Calculated properties

Crystal, Space group, Case, Method, Remark, top zone-centre optical mode [cm^-1], measured
TlGaAlP3, Imm2, -, MACE-MPA-0 (machine-learned potential), without LO-TO splitting, 396, -
Ga2AsBr, R3m, +1% biaxial (0001) strain at constant perpendicular cell length, DFT (LDA), without LO-TO splitting, 278, -
MgCdZnTe3, P3m1, -, DFT-PBE, without LO-TO splitting, 257, -
NiBi2SnO6, R3, -, MACE-MPA-0 (machine-learned potential), without LO-TO splitting, 601, -
In2NbSbO8, Cm, -, DFT (r2SCAN), without LO-TO splitting, 897, -
MnCo, P-6m2, -, DFT (LDA), without LO-TO splitting, 330, -
Cd2SSe, R3m, +1.5% biaxial (0001) strain at constant perpendicular cell length, Stillinger-Weber (force field), without LO-TO splitting, 354, -
TiSi, Cmmm, "+1.5% strain along [001], no Poisson relaxation", DFT-PBE, without LO-TO splitting, 337, -
BaTiO3, Pm-3m, lattice fixed to that of SrTiO3, DFT-PBE, without LO-TO splitting, 496, "unstrained BaTiO3 (P4mm): highest zone-centre phonon = 515 cm⁻¹ (single crystal, Raman)"
NiRu, P4/mmm, lattice fixed to that of NiFe, DFT-PBE, without LO-TO splitting, 292, -
RbYTe2, P6_3/mmc, -, DFT-PBEsol, without LO-TO splitting, 190, -
AuCrC2O6, R-3, -, MACE-MPA-0 (machine-learned potential), doubtful: it relaxed to a cell whose proportions differ from the given one's by over 8%; without LO-TO splitting, 1274, -